Simulation summary

## quadruple perovskite Mn$_{4}$Cu$_{3}$YO$_{12}$
r2SCAN results
density: 6.07 g/cm³
cohesive energy: 5.06 eV/atom
states at Fermi level: 0.20 per eV per atom

## Fe$_{2}$CaP$_{2}$ in No. 139
r2SCAN results
shear modulus: 40.2 GPa
Young's modulus: 99 GPa

## SnGaRbTe$_{4}$ in No. 40
r²SCAN+rVV10 results
calculated band gap: 0.74 eV

## Ni2BeH in P-4m2
r2SCAN results
energy of formation: -0.21 eV per atom

## Hf2Os3P in P63/mmc
r2SCAN results
volume: 15.8 Å³ per atom

## FeAlO2(OH)2 in Fdd2
a study of an altermagnet's splitting in HSE06 (with r²SCAN's k-mesh correction) results
mean altermagnetic splitting in HSE06: 0.103 eV

## IrGaO$_{4}$ in No. 65, spin polarization neglected
r2SCAN results
volume: 10.4 Å³ per atom

## Mo$_{2}$K$_{3}$Cl$_{9}$ in No. 146
r2SCAN results
volume: 26.6 Å³ per atom
experiment: Mo2K3Cl9 (P63/m): volume 25.91 Å³/atom (diffraction)

## VMnLa$_{2}$O$_{6}$ in No. 148
r²SCAN+rVV10 results
density: 6.57 g/cm³
energy above competing phases: 30 meV/atom
cohesive energy: 6.58 eV/atom
states at Fermi level: 0.04 per eV per atom

## MgNaP in No. 129
HSE06 results
calculated least direct gap: 2.43 eV

## CaNaSb in No. 62
r2SCAN results
calculated least direct gap: 1.82 eV

## SrZn2Sb2 in P-3m1
r²SCAN+rVV10 results
volume: 26.8 Å³ per atom
experiment: volume 27.06 Å³/atom (diffraction)

## Bi2O3 in Fd-3m
r2SCAN results
energy of formation: -1.25 eV per atom
experiment: Bi2O3 (P21/c): formation enthalpy -1.196 eV/atom (298 K)

## Li$_{4}$SiO$_{4}$ in No. 215
HSE06 results
net moment: 0.00 μB per atom

## cubic perovskite YbCsF$_{3}$
PBE results
net moment: 0.00 μB per atom

## NaGeP in No. 186
rev-vdW-DF2 results
energy of formation: -0.31 eV per atom